Calculated properties

PBE gives calcite-type scandium borate a theoretical E_g (direct) of 4.171 eV.
PBE predicts that CaZnFe4O8 in R3m has a V/N of 11 Å³ per atom.
LDA predicts that La2Ag4ZnGa in R-3m has a DOS near E_F (about ±0.2 eV) of 0.528 states/eV per atom.
Experimentally, unstrained SnS2 (P-3m1) has a highest zone-centre phonon of 339 cm⁻¹ (single crystal, room-temperature far-infrared reflectivity). PBE+D3(BJ) gives 2H-tin disulfide in P-3m1 (biaxially strained by -2.4% in the (0001) plane) (remark: without LO-TO splitting) a top zone-centre optical mode of 352 cm-1.
As measured, Ge (Fd-3m) has a shear modulus of 56.4 GPa (treated as isotropic solid), a Young's modulus of 132 GPa, a C11 of 126 GPa (diamond structure, 298 K), a C12 of 48.26 GPa (diamond, single crystal, 298 K), a C44 of 67.1 GPa (single crystal, 298 K) and a Poisson's ratio of 0.278 (diamond cubic, 125 to 375 K). PET-OMAD-S (machine-learned potential) gives diamond-cubic germanium a shear modulus (VRH average) of 39.38 GPa, a Young's modulus (Voigt–Reuss–Hill average) of 98.08 GPa, a C11 of 102.0 GPa, a C12 of 45.31 GPa, a C44 of 49.06 GPa and a Poisson's ratio (Hill) of 0.245.
r2SCAN predicts that heptascandium decachloride in C2/m (-1.5% equibiaxial strain in (001), other strain components zero) has a DOS near E_F (about ±0.4 eV) of 0.442 states/eV per atom.
PBEsol predicts that fcc copper has a DOS(E_F) of 0.298 states/eV per atom and an avg. Fermi velocity v_F of 10.88 10⁵ m/s.
Stillinger-Weber (force field) gives CdZn3Se2Te2 in P-4m2 a lowest optical phonon frequency at Γ (imaginary shown as negative) of 56.83 cm-1.
r2SCAN gives YAH (yttrium orthoaluminate) a theoretical E_g (direct) of 4.705 eV.
PET-OMAD-S+D3(BJ) (machine-learned potential) gives SnSi7C8 in R3m a V/N of 11 Å³ per atom.
MEAM (force field) gives Fe2Co in Fmmm (biaxially strained by +0.75% in the (010) plane) a V/N of 12 Å³ per atom.
WC gives SnSb in P4/mmm (remark: doubtful) an avg. Fermi velocity v_F of 11.68 10⁵ m/s.
revTPSS gives A15 Mo3Al (biaxially strained by +2.4% in the (001) plane) a DOS near E_F (about ±0.2 eV) of 0.467 states/eV per atom.
r2SCAN predicts that LuAl3C3 in P63/mmc has a theoretical E_g (direct) of 1.471 eV.
r2SCAN predicts that TaNbCN in P4/mmm (+2.4% biaxial strain in the (100) plane) has a DOS near E_F (about ±0.2 eV) of 0.391 states/eV per atom, an avg. Fermi velocity v_F of 8.557 10⁵ m/s, a strain energy per atom of 22.85 meV atom⁻¹ and a mean in-plane normal stress in the tension-positive convention of 13.76 GPa.
Measurements on ZnF2 (P42/mnm) find a highest zone-centre phonon of 522 cm⁻¹ (polarized Raman scattering at room temperature). PBE gives rutile-type zinc fluoride (remark: without LO-TO splitting) a top zone-centre optical mode of 483 cm-1.
PET-OMat-S (machine-learned potential) gives LiCuGa2S4 in C2 a V/N of 20 Å³ per atom.
Experimentally, GaSb (F-43m) has a bulk modulus of 56 GPa (polycrystal, 298 K). PET-OMat-S (machine-learned potential) predicts that gallium antimonide in P63/mmc has a bulk elastic modulus of 55 GPa.
SevenNet-0 (machine-learned potential) gives In2AsSb in P3m1 a V/N of 33 Å³ per atom.
LDA predicts that fcc thallium has a DOS near E_F (about ±0.2 eV) of 0.541 states/eV per atom, an unscreened plasma energy averaged over polarisation directions of 9.426 eV and a product of resistivity and electron mean free path, averaged over directions of 7.752 10⁻¹⁶ Ω m².
PBEsol predicts that a 2D sheet of WSeTe (in-plane ε_xx = ε_yy = -2.4%) has a nearest-neighbor distance averaged over all atoms of 2.577 Å, a vertical distance between the top and bottom atoms of 3.771 Å, a shortest center-to-vertex distance in the Se coordination polyhedron of 2.512 Å and a longest Se–neighbour distance in the first coordination sphere of 2.525 Å.
PW91 predicts that PtNi3Cu2Al4 in P3m1 (biaxially strained by -0.5% in the (10-10) plane) has a V/N of 14 Å³ per atom.
PBE+D3(BJ) predicts that Bi6TeSe5 in P3m1 (biaxially strained by -0.5% in the (0001) plane) has a theoretical band gap of 0.0 eV.
LAK predicts that β-pyrochlore CsW2O6 (remark: doubtful: it includes the strain energy of another functional's geometry) has a ΔE_f of -2.4 eV/atom.
In experiments on BaTiO3 (P4mm), the electron mass is 6.5 m_e (n-type). WC gives rhombohedral barium titanate in R3m (biaxially strained by +3% in the (0001) plane) an electron band mass of 2.20 mₑ.
LDA gives a sheet of CaCl2 (+3% uniaxial strain in its plane, at right angles to a shortest lattice vector) (remark: doubtful) an electron band mass of 0.96 mₑ.
In the lab, unstrained MgTi2O5 (Cmcm) shows a volume of 11.37 Å³/atom (diffraction). rigid-ion Morse (force field) predicts that karrooite (MgTi2O5) in Cmcm (+2% biaxial strain in the (100) plane) has a V/N of 12 Å³ per atom.
GFN1-xTB (tight binding) gives SnSi6C7 in R3m an electron band mass of 0.82 mₑ.
LDA gives PbSi2C2Sn in P3m1 (remark: doubtful) a DOS near E_F (about ±0.4 eV) of 0.259 states/eV per atom.
PBE+U gives BaEuHg2S4 in Pmc21 an a-axis length of 4.165 Å, a cell length b of 14.45 Å and a c of 7.258 Å.
PBE+D3(BJ) predicts that InGaSSe in P-6m2 (biaxially strained by +1.5% in the (0001) plane) has a theoretical band gap of 0.3 eV.
MACE-MPA-0 (machine-learned potential) predicts that HfCoNiSi2 in P42/mmc has a ΔE_f of -0.8 eV/atom.